Q: What does r²SCAN give for Mn3Si4 (space group I4/mmm)?
A: The calculated band gap is 0.0 eV.

Q: What does r²SCAN give for RhNbO₄ (space group I4₁md)?
A: The calculated band gap is 1.2 eV.

Task: estimate the LDA result for TiRhAs (space group Pnma).
Answer: calculated band gap 0.0 eV

Task: estimate the r²SCAN result for Sc₄FeAl₃ (space group Im3̄m).
Answer: calculated band gap 0.0 eV

Q: What does HSE06 give for Dy₃NTe₃ (space group P2₁/c) (remark: 4f levels left out)?
A: The calculated band gap is 1.7 eV.

Task: estimate the GW (G0W0@r²SCAN) result for CaFe2O4-type SrY₂O₄ (start: r²SCAN).
Answer: calculated band gap 6.1 eV
As measured, it has a band gap of 6.1 eV (vacuum-ultraviolet reflectance).

Q: What does r²SCANh give for SrMn2P2 (space group I4/mmm)?
A: The calculated band gap is 1.2 eV.

Task: estimate the r²SCANh result for spinel ZnIn2O4 (space group Fd-3m).
Answer: calculated band gap 2.8 eV

Task: estimate the HSE06 result for Sn₂GeSi (space group I4̄2d).
Answer: calculated band gap 0.6 eV

Task: estimate the r²SCAN result for BaAg₂S₂ (space group P3̄m1).
Answer: calculated band gap 1.4 eV

Task: estimate the HSE06 result for antifluorite Li₂Se (space group Fm3̄m).
Answer: calculated band gap 3.8 eV

Task: estimate the r²SCAN result for MgTi4N5 (space group R-3m).
Answer: calculated band gap 0.0 eV

Task: estimate the HSE06 result for P₂Te₂O₉ (space group Cc).
Answer: calculated band gap 5.2 eV
As measured, it has a band gap of 4.3 eV.

Q: What does r²SCAN give for UPt₃ (space group Pm3̄m)?
A: The calculated band gap is 0.0 eV.
Experiment gives UPt3 (P63/mmc) a band gap of 0 eV (a metal, no gap).

Q: What does HSE06+D3 give for In2GeS (space group I-42d)?
A: The calculated band gap is 0.8 eV.

Task: estimate the r²SCAN result for LiZr₂N₃ (space group Immm).
Answer: calculated band gap 1.0 eV

Task: estimate the HSE06 result for CuCd₂AlTe₄ (space group I4̄2m).
Answer: calculated band gap 1.8 eV

Q: What does r²SCAN give for Tm₅Si₃C (space group P6₃/mcm) (remark: 4f levels left out)?
A: The calculated band gap is 0.0 eV.

Task: estimate the HSE06 result for LaTeI (space group Pmmn).
Answer: calculated band gap 2.7 eV

Q: What does r²SCAN give for La₃YO₆ (space group R3̄)?
A: The calculated band gap is 4.3 eV.

Task: estimate the DD-RSH-CAM with spin-orbit coupling result for In₂AlN₃ (space group Cmc2₁).
Answer: calculated band gap 2.4 eV

Q: What does r²SCANh give for Pt₇Sn₈ReS₈ (space group P1)?
A: The calculated band gap is 0.8 eV.

Q: What does HSEsol give for Mg₂₄Zn₇SnTe₃₂ (space group P4̄3m)?
A: The calculated band gap is 1.6 eV.

Task: estimate the HSE06 result for CdHCl₃ (space group P2₁).
Answer: calculated band gap 5.2 eV

Task: estimate the HSE06 result for Na3MoN3 (space group Cc).
Answer: calculated band gap 2.5 eV

Q: What does HSE06 give for Cu₆VWSe₈ (space group F4̄3m)?
A: The calculated band gap is 1.2 eV.

Task: estimate the DD-r²SCANH with spin-orbit coupling result for Ga₂SiTe (space group I4̄2d).
Answer: calculated band gap 1.3 eV

Q: What does HSE06 give for Al₁₆Ti₇OsO₄₀ (space group Fmm2)?
A: The calculated band gap is 2.1 eV.

Q: What does DD-RSH-CAM with spin-orbit coupling give for scheelite-type ZrGeO₄?
A: The calculated band gap is 7.0 eV.

Task: estimate the HSE06+D3 result for MgC₂S₂O₆F₆ (space group R3̄).
Answer: calculated band gap 8.9 eV

Q: What does HSE06 give for NaBa₃TaO₆ (space group R3̄c)?
A: The calculated band gap is 4.9 eV.

Task: estimate the DD-r²SCANH with spin-orbit coupling result for YAg3P2S8 (space group C2/c).
Answer: calculated band gap 3.4 eV